| Crystal | Space group | Case | Method | Result | measured |
|---|---|---|---|---|---|
| ReVS4 | - | free-standing 2D crystal, with the lattice vectors of MoReS4 | rSCAN | IP 5.79 eV | - |
| Ti2ZrHfSe8 | Pmm2, #25 | strained +5.4% in shear between [100] and [010] | HSEsol | computed energy band gap 0.43 eV | - |
| GeSe | - | free-standing 2D crystal, uniaxial ε = +2.4% along the shortest lattice translation | HSE06@PBE | computed Eg^dir 1.259 eV | - |
| NiFe | R-3m, #166 | - | revTPSS | magnetic moment 1.67 μ_B/atom | Fe0.5Ni0.5 (alloy, Fm-3m): saturation moment per atom = 1.65 μB (magnetisation) |